Calculated properties

According to revPBE+D3(BJ), BiSb2Se3 (P3m1) (same cell size and shape as BiSb2Te3) has a theoretical band gap of 0.00 eV.
At the HSE06@PBE level, MgZnSSe (P3m1) (+2% biaxial strain in the (0001) plane) shows a theoretical band gap of 2.54 eV.
At the PBE+D3(BJ) level, Sn2S3Se (P3m1) (+0.75% shear strain between [11-20] and [1-100]) shows a theoretical band gap of 0.55 eV.
When TlBiS2 (R-3m) is measured, the band gap is 0.4 eV. According to r²SCAN, the thallium bismuth sulfide TlBiS2 (R-3m) has a theoretical band gap of 0.73 eV.
Experimentally, unstrained AgI (phase not stated) has a band gap of 2.7 eV (298 K). According to r²SCAN0, AgI-IV ((001) in-plane biaxial strain of -1.5%) has a theoretical band gap of 3.18 eV.
At the PBEsol level, TaRuCoNi (F-43m) shows a theoretical band gap of 0.00 eV.
In experiments on GaTe0.5Se0.5 (alloy, monoclinic, C2/m), the band gap is 1.8 eV (nanostructure, photoluminescence). According to PBE+D3(BJ), ordered GaTe0.5Se0.5 (P-6m2) (30% unlike-species pairs, P-6m2 ordering) (remark: doubtful: the gap is so narrow that the bands may be crossed or inverted) has a theoretical band gap of 0.11 eV.
According to HSE06@PBE, the barium aluminum hafnium oxide BaAl2HfO6 (R32) has a theoretical band gap of 5.02 eV.
At the r²SCAN+D3(BJ) level, ordered Ge0.25Si0.75O2 (P3) shows a theoretical band gap of 5.39 eV.
Experimentally, AlAs (F-43m) has a band gap of 2.17 eV (298 K). According to HSE06, the aluminum arsenide AlAs has a theoretical band gap of 2.13 eV.
According to HSE06, MoSeTe (P-6m2) has a theoretical band gap of 0.98 eV.
In experiments on W0.5Mo0.5Se2 (monolayer, P63/mmc), the optical gap is 1.57 eV (monolayer, 300 K, photoluminescence). According to rev-vdW-DF2, ordered W0.5Mo0.5Se2 (P-6m2) (biaxially strained by -3.6% in the (0001) plane, cell otherwise fixed) has a theoretical band gap of 0.80 eV.